[PBEsol] ordered In0.5Ga0.5S, free-standing 2D crystal (remark: doubtful): conduction band minimum below the vacuum level = 4.5 eV
[PBEsol] ordered Ga0.5Al0.5Sb (space group P3m1), (11-20) slab, 4.3 Å thin film: conduction band minimum below the vacuum level = 3.9 eV
[r2SCAN+D3(BJ)] ilmenite-type ZnGeO3 (space group R-3), (11-20) slab, 7.5 Å thin film: conduction band minimum below the vacuum level = 4.9 eV
[PBE] rocksalt PbTe (space group Fm-3m), (001) slab, 12.9 Å thin film: conduction band minimum below the vacuum level = 3.6 eV; vs expt.: PbTe (Fm-3m): electron affinity 4.6 eV (photoemission)